- Pt3Cu4Al (R3m), (11-20) surface, 4.1 Å film: DFT-r2SCAN work function Φ 4.80 eV
- Mg1 O6 Zn5 (P2): DFT-r2SCAN calculated widest band gap in the vicinity of the Fermi level 1.566 eV, calculated HOMO-LUMO gap 1.566 eV
- (10-10)-oriented Co1 Nb1 P1 surface (P-62m), 15.6 Å thick: HISS work function Φ 3.62 eV
- gallium orthoniobate (GaNbO$_4$) (I-4), Mg$_{Ga}$, 1 out of 4: DFT-r2SCAN cell spin magnetic moment 1.001 μ_B, largest on-site spin moment 0.121 μ_B
- Ge2 O6 Sn1 Zn1 (R3): DFT-HSE06 DOS within ~0.4 eV of E$_F$ 0.058 states/eV per atom
- La1 N6 Y5 (C2/m): TASK hole effective mass (harmonic mean over directions) 0.432 m0
- Nb9 Ta2 (C2/m), V$_{Nb}$ (q = 0) (site 4 of 5), 33-atom cell, Nb-rich growth conditions: OFR2 (remark: doubtful: it includes the strain energy of another functional's geometry) formation energy E$_f$ 3.06 eV
- Nb3Mo (P4/mmm), neutral Mo vacancy, 32-atom cell: r2SCAN-L DOS within ~0.4 eV of E$_F$ 1.173 states/eV per atom
- ordered PbZr$_{0.5}$Ti$_{0.5}$O$_3$ (Pmm2), F$_{O}$ (next to 2 Ti), F doping level: 16.7%: DFT-r2SCAN calculated widest band gap in the vicinity of the Fermi level 2.486 eV, calculated HOMO-LUMO gap 0.000 eV
- Ba3 O9 W2 (R-3c), Al$_{W}$, 1 out of 4: r2SCANh calculated widest band gap in the vicinity of the Fermi level 2.402 eV, calculated HOMO-LUMO gap 2.166 eV, cell spin magnetic moment 3 μ_B, largest on-site spin moment 0.707 μ_B
- ZrNbN (P4/nmm), (101) surface, 9.1 Å film: DFT-HSE06 (remark: doubtful: it includes the strain energy of another functional's geometry) γ$_{surf}$ 2.72 J m⁻²
- Ca2Zn4AlGe3 (P-4m2), neutral Ge-on-Al antisite, 40-atom cell: r2SCAN+SOC DOS within ~0.4 eV of E$_F$ 0.170 states/eV per atom
- Cs1 Cu1 S1 (Cmcm): DFT-HSE06 calculated widest band gap in the vicinity of the Fermi level 2.793 eV, calculated HOMO-LUMO gap 2.793 eV
- CrCu8 (I4/mmm), (001) surface, 5.4 Å film: DFT-PBEsol near-E$_F$ spin polarization -1.79 %, largest on-site spin moment 3.663 μ_B
- Ag1 Au1 In1, (001)-oriented film, approximately 9 Å thick: DFT-HSE06 DOS within ~0.2 eV of E$_F$ 0.228 states/eV per atom
- layered perovskite dipotassium nickel tetrafluoride: r2SCAN+rVV10 (remark: not the ground state) atomic volume 14.7 Å3/atom [experiment: volume 15.06 Å³/atom (diffraction)]